Computed values

VHf₂NbO₈ (space group No. 35)
functional: WC
electronic density of states near the Fermi level (within about 0.4 eV): 0.323 states/eV per atom
electron spin polarization in an energy window around EF: 98.70 %
largest local spin magnetic moment μ_spin: 1.692 μ_B

ZrWSe₂Te₂ (space group No. 156)
functional: PBE+D3(BJ)
remark: doubtful
electronic density of states near the Fermi level (within about 0.4 eV): 0.502 states/eV per atom

HfNbTi₂O₈ (space group No. 6), +3.6% [100]/[010] shear strain
functional: RPBE
remark: doubtful
electronic density of states near the Fermi level (within about 0.4 eV): 0.325 states/eV per atom
electron spin polarization in an energy window around EF: 43.19 %

TiVO₄ (space group No. 7), +3.38% [001]/[010] shear strain
functional: r²SCAN
electronic density of states near the Fermi level (within about 0.4 eV): 0.291 states/eV per atom
electron spin polarization in an energy window around EF: 99.46 %
largest local spin magnetic moment μ_spin: 1.093 μ_B

TaNBr (space group No. 156), at p = 3 GPa
functional: PBE+D3(BJ)
electronic density of states near the Fermi level (within about 0.4 eV): 0.407 states/eV per atom

Ti₂NbVS₈ (space group No. 47)
functional: SCAN
electronic density of states near the Fermi level (within about 0.4 eV): 0.371 states/eV per atom
electron spin polarization in an energy window around EF: 51.42 %
largest local spin magnetic moment μ_spin: 1.429 μ_B

ordered Ta₀.₅Nb₀.₅O₂ (space group No. 113)
functional: LDA
electronic density of states near the Fermi level (within about 0.4 eV): 0.442 states/eV per atom

ordered TaW₀.₂₅Mo₀.₇₅N₂ (space group No. 12), biaxially strained by +2.25% in the (010) plane
functional: r²SCAN
electronic density of states near the Fermi level (within about 0.4 eV): 0.420 states/eV per atom
mean in-plane stress σ∥ (positive = tensile): 14.17 GPa

HfZr3Se8 (space group R-3m)
functional: WC
electronic density of states near the Fermi level (within about 0.4 eV): 0.403 states/eV per atom

TiMo₃S₄Se₄ (space group No. 25), biaxially strained by +1% in the (010) plane
functional: r2SCAN+rVV10
remark: doubtful: the average over energy may be far from the value at the Fermi level itself, and can even change the other way
electronic density of states near the Fermi level (within about 0.4 eV): 0.290 states/eV per atom

PdSe₂ (space group No. 205), uniaxially strained by -3% along [111]
functional: rev-vdW-DF2
electronic density of states near the Fermi level (within about 0.4 eV): 0.566 states/eV per atom

VNb₃S₄Se₄ (space group No. 164)
functional: LDA
electronic density of states near the Fermi level (within about 0.4 eV): 0.560 states/eV per atom
electron spin polarization in an energy window around EF: 0.41 %
largest local spin magnetic moment μ_spin: 0.293 μ_B

Si₈C₅Ge₃ (space group No. 8), uniaxially strained by -2.4% along [001]
functional: GGA-PBEsol
electronic density of states near the Fermi level (within about 0.4 eV): 0.109 states/eV per atom
strain energy: 4.699 meV per atom
uniaxial stress (tension positive): -4.731 GPa

TiMo₂PtTe₈ (space group No. 25)
functional: r²SCAN
electronic density of states near the Fermi level (within about 0.4 eV): 0.227 states/eV per atom

NbW3S4Se4 (space group Pm), +1.5% uniaxial strain along [010]
functional: PBE+D3(BJ)
electronic density of states near the Fermi level (within about 0.4 eV): 0.249 states/eV per atom
strain energy: 2.446 meV per atom
uniaxial stress (tension positive): 2.791 GPa

LiCrNbO₄ (space group No. 74)
functional: LDA
remark: doubtful
electronic density of states near the Fermi level (within about 0.4 eV): 0.254 states/eV per atom
electron spin polarization in an energy window around EF: -35.88 %

MnFe₂ (space group No. 12)
functional: vdW-DF-cx
remark: doubtful
electronic density of states near the Fermi level (within about 0.4 eV): 1.228 states/eV per atom
largest local spin magnetic moment μ_spin: 1.383 μ_B

Ti₂V₂CN (space group No. 12), biaxially strained by -0.5% in the (001) plane
functional: r²SCAN
electronic density of states near the Fermi level (within about 0.4 eV): 0.592 states/eV per atom
strain energy: 0.934 meV per atom
mean in-plane stress σ∥ (positive = tensile): -2.443 GPa

TaRuN2 (space group P-6)
functional: LDA
electronic density of states near the Fermi level (within about 0.4 eV): 0.664 states/eV per atom

Fe₃GaC (space group No. 221), FM ordering
functional: LDA
electronic density of states near the Fermi level (within about 0.4 eV): 1.031 states/eV per atom
electron spin polarization in an energy window around EF: -40.14 %
largest local spin magnetic moment μ_spin: 1.056 μ_B

HfZrTaN₃ (space group No. 11)
functional: GGA-PBE
electronic density of states near the Fermi level (within about 0.4 eV): 0.347 states/eV per atom

ZrAlFe₄ (space group No. 51), non-spin-polarized
functional: PW91
electronic density of states near the Fermi level (within about 0.4 eV): 1.558 states/eV per atom

Na2Ni3SbO8 (space group R-3m)
functional: GGA-PBEsol
electronic density of states near the Fermi level (within about 0.4 eV): 0.413 states/eV per atom
electron spin polarization in an energy window around EF: 82.46 %
largest local spin magnetic moment μ_spin: 0.722 μ_B

ordered Ta₀.₂₅Nb₀.₇₅Co₃ (space group No. 25), uniaxially strained by -1.2% along [010]
functional: LDA
electronic density of states near the Fermi level (within about 0.4 eV): 1.114 states/eV per atom

Mg3Ru2 (space group P4132), -0.5% biaxial strain in the (001) plane
functional: GGA-PBE
electronic density of states near the Fermi level (within about 0.4 eV): 0.524 states/eV per atom
strain energy: 0.473 meV per atom
mean in-plane stress σ∥ (positive = tensile): -0.816 GPa

Co₃Ni₂Si₁₀ (space group No. 12), +2% strain along [001], no Poisson relaxation
functional: r²SCAN
electronic density of states near the Fermi level (within about 0.4 eV): 0.204 states/eV per atom
strain energy: 5.450 meV per atom
uniaxial stress (tension positive): 6.737 GPa

CsMn₂P₂ (space group No. 139), antiferromagnetic order between adjacent (100) planes
functional: GGA-PBEsol
electronic density of states near the Fermi level (within about 0.4 eV): 0.824 states/eV per atom
largest local spin magnetic moment μ_spin: 2.182 μ_B
total energy relative to the ferromagnetically initialized calculation: 87.02 meV per Mn atom
experiment: CsMn2P2 (I4/mmm): ordered moment 2.94 μB (for Mn, 3.5 K, neutron powder diffraction)

Mg₁₄ZnIn (space group No. 38)
functional: revTPSS
electronic density of states near the Fermi level (within about 0.4 eV): 0.375 states/eV per atom

CsBa₂ (space group No. 194), at the lattice parameters of CsK₂
functional: GGA-PBE
electronic density of states near the Fermi level (within about 0.4 eV): 1.568 states/eV per atom

ordered Ta₀.₂₅Nb₀.₇₅S₂ (space group No. 10)
functional: GGA-PBEsol
electronic density of states near the Fermi level (within about 0.4 eV): 0.553 states/eV per atom

In₂Al₄N₅As (space group No. 156)
functional: r2SCAN+rVV10
electronic density of states near the Fermi level (within about 0.4 eV): 0.098 states/eV per atom

hexagonal SmH₃O₃
functional: GGA-PBE
remark: doubtful
electronic density of states near the Fermi level (within about 0.4 eV): 0.739 states/eV per atom
electron spin polarization in an energy window around EF: 99.99 %